Li2BaCd2Ge2 (R-3m): theory against experiment

### Lattice constant c
| source | value | notes |
|---|---|---|
| expt. | 26.119 Å | single crystal, 200 K, single-crystal X-ray diffraction |
| GGA-PBEsol | 25.81 Å | calculated |
| r²SCAN | 26.25 Å | calculated |

### Lattice constant a
| source | value | notes |
|---|---|---|
| expt. | 4.593 Å | single crystal, 200 K, single-crystal X-ray diffraction |
| GGA-PBEsol | 4.551 Å | calculated |
| r²SCAN | 4.592 Å | calculated |